TiCu₂Al (P4mm), scandium at the titanium position (Sc_Ti) (site 2 of 3), 1 in 12 | DFT-r2SCAN | length of lattice vector a: 3.072 Å | c-axis lattice parameter: 17.47 Å | doped-site bond distance d_avg, averaged over the 14 nearest neighbours: 2.912 Å | relative change in volume per atom: 0.883 %
ordered Cs₀.₅K₀.₅NaTe (P3̄m1) | MS-PBEl (remark: doubtful: it includes the strain energy of another functional's geometry) | enthalpy of formation: -1.04 eV atom⁻¹
(100)-oriented Sr₂CoTcO₆ surface (I4/m), 5.5 Å film | DFT-r2SCAN (remark: not the ground state) | net magnetic moment μ: 0.20 Bohr magnetons per atom
NbSe2ICl (P-1), neutral Se vacancy (site 2 of 2), 30-atom cell, from the pure elements | rVV10 | formation energy E_f: 0.42 eV
Heusler-type Mn₃Si | MACE-MPA-0 (machine-learned potential) | average volume per atom: 10.9 Å3/atom; vs measured: volume = 11.67 Å³/atom (diffraction)
NaRuBi2O6 (P21/c), (001) surface, 4.0 Å film | DFT-HSE06 (remark: not the ground state) | net magnetic moment μ: 0.30 Bohr magnetons per atom
CaPdCuZn (R3m), La substituting for Ca, 1 in 8 | WC | density of states N(E) averaged over approximately E_F ± 0.4 eV: 0.421 states/eV per atom
ZnPS3, sheet | TASK | E_vac − E_VBM: 6.72 eV